First-principles data

Within PET-OMat-S (machine-learned potential), LiIrAu in Imma is found to have an E_f of -0.08 eV atom⁻¹.
Within DFT (PBE), MgCdSn2O6 in R3 (+1% biaxial strain in the (0001) plane) is found to have a hole eff. mass (directional harmonic avg.) of 2.392 m_0, a strain energy per atom of 2.268 meV atom⁻¹ and a mean in-plane stress (negative in compression) of 3.078 GPa.
Within MS2, MnCl2 in P-3m1 (on the lattice of NiCl2) is found to have a magnetization M of 1.67 μB/atom.
Within DFT (PBEsol), α-Sn in Fd-3m is found to have a K0 of 42 GPa. Measurements on it find a bulk modulus of 43 GPa (diamond cubic (alpha)).
alpha-cristobalite SiO2 in P41212 (at 3 GPa) was studied in DFT (PBEsol), where its lowest zone-centre optic mode frequency (negative when imaginary) equals 79.36 cm^-1.
I2O5 in P21/c (-1.5% biaxial strain in the (010) plane) was studied in DFT (PBEsol), where its V/N equals 14.8 A^3/atom.
Within PBE+D3(BJ), trigonal Al2 S2 Se1 in P-3m1 is found to have a V/N of 22.0 A^3/atom.
Cu3ZnO4 in Cmmm was studied in DFT (PBEsol), where its mass per unit volume equals 7.130 g/cc, its nearest-neighbor distance averaged over all atoms equals 2.037 angstrom, its lattice parameter along the a axis equals 6.026 angstrom, its cell length b equals 8.252 angstrom, its lattice parameter c equals 2.997 angstrom and its average distance from the Cu site to its 6 nearest neighbors equals 2.107 angstrom.
Within DFT (PBEsol), hexagonal Er1 Pt5 in P6/mmm (-2.4% strain along the [11-20] axis, no transverse cell relaxation) is found to have a N(E) within ~0.2 eV of EF of 1.331 states/eV per atom, an electron spin polarization in an energy window around EF of -51.27 %, a largest single-site spin moment (m_max) of 2.564 μ_B, a strain energy per atom of -1.563 meV atom⁻¹ and a uniaxial stress σ (positive in tension) of -8.382 GPa.
β′-MoO3 in P21/c was studied in DFT (PBEsol), where its V/N equals 13.6 A^3/atom. In experiments on it, the volume is 13.34 Å³/atom (diffraction).
Within DFT (PBEsol), NaH2AlCO5 in Imma (+2% uniaxial strain along [001]) (remark: doubtful) is found to have a hole eff. mass (directional harmonic avg.) of 5.234 m_0.
Within PET-OMat-S (machine-learned potential), Pb2SiGe3 in Cm (+1.2% uniaxial strain along [001]) is found to have a strain energy per atom of 0.597 meV atom⁻¹ and a uniaxial stress σ (positive in tension) of 0.549 GPa.
A sheet of ZrSnSe4 (on the lattice of ZrSnS4) was studied in PW91, where its vacuum work function equals 5.66 eV.
Within MACE-MPA-0 (machine-learned potential), rhombohedral Ca1 Ir3 O8 Sr1 in R3m is found to have a V/N of 13.9 A^3/atom.
Within GLLB-SC, monoclinic O4 Si1 Sn1 in Pc is found to have an electron effective mass m* of 0.65 m_0.
rhombohedral Au2 Br1 Cl1 in R-3m was studied in DFT (LDA), where its V/N equals 20.3 A^3/atom.